Simulation summary

Nd2CuIn3 (P3m1), (10-12) surface; DFT (r2SCAN); surface energy 0.98 J/m2
monoclinic AgPt2Se4 (P2/m, monoclinic); r2SCAN+rVV10; formation energy -0.35 eV/atom
tetragonal Ga4SnSb2Te (I-42m, tetragonal); hybrid DFT (HSE06); complexity factor of the holes in HSE06 1.8; hole mass in HSE06, in the lightest direction 0.31 mₑ; hole mass in HSE06, in the heaviest direction 0.32 mₑ; least vertical distance from the holes' band to the next, near its edge, in HSE06 0.00 eV; assured complexity factor of the holes in HSE06 1.8; assured density-of-states mass of the holes in HSE06 0.46 mₑ
orthorhombic Zn3WN4 (Pmn2_1, orthorhombic); DD-r2SCANH with spin-orbit coupling; theoretical band gap 4.19 eV; vs experiment: band gap = 4.0 eV (powder, diffuse reflectance)
tetragonal Au3AsS4 (I-42m, tetragonal), (110) surface; DFT (r2SCAN) (remark: perhaps lowered by a distortion); surface energy 0.05 J/m2
MgZnO2 (R-3m); hybrid DFT (HSE06); theoretical band gap 4.46 eV; vs experiment: Mg0.5Zn0.5O (alloy): band gap = 4.5 eV (film)
W2Mo (Fmmm); DFT (r2SCAN); bulk modulus 305 GPa
pyrite-type MgTe2 (Pa-3); DFT (r2SCAN); bulk modulus 41 GPa
SrMg8Zn15S24 (P1); r2SCANh; formation energy -1.27 eV/atom
trigonal Ni2Pt7 (P-31m, trigonal); DFT (r2SCAN); volume 14.6 Å³/atom
tetragonal Mg4Cd11BeTe16 (I-42m, tetragonal); HSEsol; theoretical band gap with spin-orbit coupling 1.71 eV; density 5.33 g/cm³; energy above competing phases 11 meV/atom
orthorhombic In2WO6 (P2_12_12_1, orthorhombic); py-sc-fermi, on r2SCAN's energies with HSE06's band edges (remark: perhaps far too low); log10 of the free holes per cm³ at 700 K 2.2
tetragonal Hf5IrSb2 (I4/mcm, tetragonal); DFT (r2SCAN); formation energy -0.67 eV/atom
cubic LiMgCuAl (F-43m, cubic), (110) surface; DFT (PBEsol); work function 3.66 eV
orthorhombic SrPb2Cl6 (Pnnm, orthorhombic); DFT (r2SCAN); net magnetic moment 0.00 μB/atom
orthorhombic CaPd5As2 (Immm, orthorhombic); DFT (r2SCAN); formation energy -0.61 eV/atom
rhombohedral HfTaC2 (R-3m, rhombohedral), interstitial He (He_i); DFT (r2SCAN); binding energy of one added He atom -5.14 eV; volume that one added He atom takes up 5.2 Å³; change of the cell's net moment with one He atom added 0.00 μB
rhombohedral lanthanum aluminium oxide (R-3c, rhombohedral), neutral O vacancy (V_O); hybrid DFT (HSE06); change of the net moment by a vacancy 0.00 μB
monoclinic La3Nb8O24 (C2/m, monoclinic); r2SCAN+rVV10; volume 13.9 Å³/atom
tetragonal Sc4TiCo5 (P4/mmm, tetragonal); r2SCAN+rVV10; formation energy -0.32 eV/atom
monoclinic ordered BeTe0.6Se0.4 (C2, monoclinic); r2SCAN+rVV10; volume 20.2 Å³/atom
orthorhombic Ba4MnTiO8 (Cmmm, orthorhombic), (010) surface, on: anion, u: Mn 0 Ti 0; r2SCAN+U with 0 eV on Mn and 0 eV on Ti; adsorption energy of H on an anion -0.71 eV
tetragonal Mn6AlSi (P4/mmm, tetragonal); DFT (r2SCAN); bulk modulus 126 GPa
rhombohedral ordered Hf0.5Ti1.5C (R-3m, rhombohedral); DFT (r2SCAN); density 6.84 g/cm³; cohesive energy 6.66 eV/atom; states at Fermi level 0.61 per eV per atom
tetragonal ZrMoN (P4/nmm, tetragonal), (001) surface; RPBE (remark: on (001), O next to Zr, H to N); energy of H2O's fragments side by side in RPBE -0.15 eV
trigonal Li2SnTeO6 (P-31c, trigonal); DFT (r2SCAN); formation energy -1.68 eV/atom
TaNb3In2C2 (P3m1), (0001) surface; r2SCAN+rVV10; surface energy 2.13 J/m2
rhombohedral Ti2WRh9 (R3m, rhombohedral); DFT (r2SCAN); net magnetic moment 0.00 μB/atom
L12 Cu3Au, (110) surface; DFT (r2SCAN); work function 4.60 eV
tetragonal Cu2BeSiTe4 (I-42m, tetragonal), (001) surface; DFT (r2SCAN); surface energy 0.47 J/m2
orthorhombic Mg3PON3 (Pmn2_1, orthorhombic); r2SCAN+rVV10; net magnetic moment 0.00 μB/atom
ZnH2C4O4 (C2/c), Tl on Zn's site; the study of a defect in HSE06 (with r2SCAN's lattice and size correction); defect's donor level by HSE06, below the conduction-band bottom 1.97 eV; defect's acceptor level by HSE06, above the valence-band top 3.00 eV; defect's deepest level by HSE06, from the nearer band edge 1.97 eV